ScGaN2 (P3m1), at 10 GPa by PET-OMat-S (machine-learned potential) → V/N 12.4 Å³/atom
AlSb (F-43m), -3% uniaxial strain along [110] by PBE+D3 → V/N 29.3 Å³/atom [observed: unstrained AlSb (F-43m): volume = 28.86 Å³/atom (diffraction)]
TaP (tantalum phosphide) (P-6m2) by PBEsol → V/N 15.5 Å³/atom
galena (lead(II) sulfide) (Fm-3m), 1.5 GPa by PBE → V/N 26.3 Å³/atom [observed: PbS (Fm-3m) at ambient pressure: volume = 26.15 Å³/atom (diffraction)]